Calculated properties

YP5O14 in Pnma / r2SCAN / electron DOS mass mde: 0.56 m_e / effective density of states in the conduction band at 300 K: 1.1e+19 cm^-3 / gap to the next-higher conduction band: 0.55 eV / effective mass (holes): 14 m_e / mdh*: 9.3 m_e / 300 K effective density of valence-band states NV: 7.1e+20 cm^-3
rhombohedral ordered Mg0.2Cd0.8Se in R3m / GW (G0W0 from r2SCAN) / calculated direct band gap: 2.04 eV / QP weight at the VBM: 0.77 / Z factor at the conduction band edge: 0.81 / calculated band-gap energy (incl. SOC): 1.93 eV / calculated minimum vertical band gap in the presence of SOC: 1.93 eV
orthorhombic NiTi3 in Cmcm / r2SCAN / Ti 3d PDOS at EF (states/eV/Ti atom): 0.77 / Ni 3d PDOS at EF (states/eV/Ni atom): 0.40
trigonal SnBi2K2Se6 in P-31m / r2SCAN+rVV10 / energy above the hull (EAH): 37 meV per atom / cohesive energy (E_coh): 3.18 eV atom⁻¹ / volumetric mass density: 5.34 g/cc / heat of formation with spin-orbit effects included: -0.704 eV atom⁻¹
trigonal RhCrAsO6 in P-31c / r2SCAN+U / Cr 3d orbital occupancy per atom: 4.0 / centroid of the occupied Cr 3d PDOS (EF = 0): -2.85 eV / Rh 4d orbital occupancy per atom: 7.1 / centroid of the occupied Rh 4d PDOS (EF = 0): -2.92 eV / As 4s orbital occupancy per atom: 0.7 / centroid of the occupied As 4s PDOS (EF = 0): -10.42 eV
tetragonal Ga2PtRu in P4/mmm / r2SCAN / shortest Ru–Ga bond length: 2.59 angstrom / shortest Pt–Ga bond length: 2.68 angstrom
Sc3InO in Cmcm / r2SCAN / magnitude of CQ(O): 0.524 MHz / highest nuclear quadrupole resonance frequency of oxygen: 0.143 MHz
rhombohedral Al3Rb2CsF12 in R-3m / r2SCAN / energy above the hull (EAH): 42 meV per atom / cohesive energy (E_coh): 4.92 eV atom⁻¹ / volumetric mass density: 3.73 g/cc
rhombohedral FeZn4Se5 in R3m / r2SCAN / calculated direct band gap: 0.75 eV
monoclinic In2Au5Ge2 in C2/m / r2SCAN / resistivity–mean free path product along the worst axis: 18.5 ×10⁻¹⁶ Ω m²
YSc5Pt6 in Cmmm / r2SCAN / avg. Bader charge (Y): 1.75 e / avg. Bader charge (Sc): 1.68 e / avg. Bader charge (Pt): -1.69 e
tetragonal Pt2Mg9Ca in I41/amd / r2SCAN / Drude plasma frequency: 3.66 eV / root-mean-square Fermi velocity: 4.50 ×10⁵ m/s / ρλ: 17.9 ×10⁻¹⁶ Ω m² / minimum unscreened plasma frequency: 3.37 eV / maximum plasma frequency: 3.80 eV / figure of merit ρλ along the optimal transport axis: 17.1 ×10⁻¹⁶ Ω m²
tetragonal NaPuS2O8 in I-4 / r2SCAN / μ0M: 0.42 T
monoclinic FeMn4C2 in C2 / r2SCAN / Mn 3d PDOS at EF (states/eV/Mn atom): 0.59 / Fe 3d PDOS at EF (states/eV/Fe atom): 0.52 / C 2p PDOS at EF (states/eV/C atom): 0.14
triclinic C15H13NO5 in P1 / r2SCAN+rVV10 / shortest H–O bond length: 0.97 angstrom / shortest C–H bond length: 1.08 angstrom / shortest C–O bond length: 1.21 angstrom / shortest O–N bond length: 1.22 angstrom / dNN(C–C): 1.38 angstrom
hexagonal ordered W0.5Mo0.5NiP2 in P-6m2 / r2SCAN / interband imaginary permittivity ε″ at 3 eV: 17 / interband imaginary permittivity ε″ at 5 eV: 12
wurtzite lithium iodide / HSE06 / calculated direct band gap: 5.48 eV / calculated band-gap energy (incl. SOC): 5.12 eV / calculated minimum vertical band gap in the presence of SOC: 5.12 eV; vs experimental value: LiI (P63mc): optical gap = 6.12 eV (film, exciton spectrum)
monoclinic GdAt2Cl in C2/m / r2SCAN+rVV10 / largest sphere-integrated spin magnetic moment: 6.96 μ_B
orthorhombic Pd2BaSi in Pmmn / r2SCAN / Ba 5d PDOS at EF (states/eV/Ba atom): 0.39 / Pd 4d PDOS at EF (states/eV/Pd atom): 0.18 / Si 3p PDOS at EF (states/eV/Si atom): 0.43
tetragonal AlPt12Mg3 in P4/mmm / r2SCAN / avg. Bader charge (Mg): 1.66 e / avg. Bader charge (Pt): -0.60 e / avg. Bader charge (Al): 2.18 e
orthorhombic Au3Mg5Sr in Cmcm / r2SCAN / average volume per atom: 22.9 Å^3/atom
tetragonal ordered Ba0.5Sr0.5Ni2V2O8 in I-4c2 / r2SCAN+U / effective mass of electrons: 8.00 m_e
monoclinic Mn3Li2GeO8 in C2/m / r2SCAN+U / effective mass of electrons: 1.10 m_e
orthorhombic InCo2Gd in Pmma / r2SCAN / principal EFG component Vzz at the Gd site: 8.71 ×10²¹ V/m² / Gd quadrupolar asymmetry parameter ηQ: 0.74 / magnitude of CQ(Gd): 267 MHz / highest nuclear quadrupole resonance frequency of gadolinium: 145 MHz / principal EFG component Vzz at the In site: 4.95 ×10²¹ V/m² / In quadrupolar asymmetry parameter ηQ: 0.30
hexagonal Al3Ti10Sb3 in P-62m / r2SCAN / DOS(EF) (with SOC): 0.62 per eV per atom
tetragonal Co2ZrSi2 in I4/mmm / r2SCAN / Drude plasma frequency: 4.45 eV / root-mean-square Fermi velocity: 4.96 ×10⁵ m/s / ρλ: 12.9 ×10⁻¹⁶ Ω m² / minimum unscreened plasma frequency: 3.76 eV / maximum plasma frequency: 5.58 eV / figure of merit ρλ along the optimal transport axis: 8.70 ×10⁻¹⁶ Ω m²
Ba2Ga5Al3 in Ibam / r2SCAN / reflectance trough wavelength: 740 nm / reflectance at the dip: 56 %
tetragonal In3CuPt12 in P4/mmm / r2SCAN / resistivity–mean free path product along the worst axis: 15.5 ×10⁻¹⁶ Ω m²
SrMgPt2In in I-4m2 / r2SCAN / Drude plasma frequency: 5.25 eV / root-mean-square Fermi velocity: 7.76 ×10⁵ m/s / ρλ: 14.5 ×10⁻¹⁶ Ω m² / minimum unscreened plasma frequency: 4.91 eV / maximum plasma frequency: 5.88 eV / figure of merit ρλ along the optimal transport axis: 12.9 ×10⁻¹⁶ Ω m²
monoclinic NaVO5As in P21/c / r2SCAN+U / V 3d orbital occupancy per atom: 2.9 / centroid of the occupied V 3d PDOS (E_VBM = 0): -3.33 eV / As 4s orbital occupancy per atom: 0.5 / centroid of the occupied As 4s PDOS (E_VBM = 0): -9.62 eV / As 4p orbital occupancy per atom: 1.2 / centroid of the occupied As 4p PDOS (E_VBM = 0): -6.01 eV
orthorhombic SrBa2Ge in Cmcm / r2SCAN+rVV10 / magnitude of CQ(Sr): 67.9 MHz / highest nuclear quadrupole resonance frequency of strontium: 11.3 MHz / principal EFG component Vzz at the Ge site: -5.74 ×10²¹ V/m² / Ge quadrupolar asymmetry parameter ηQ: 0.75 / magnitude of CQ(Ge): 27.2 MHz / highest nuclear quadrupole resonance frequency of germanium: 4.32 MHz
rhombohedral CdZr4P6O24 in R-3 / r2SCAN / calculated direct band gap: 4.65 eV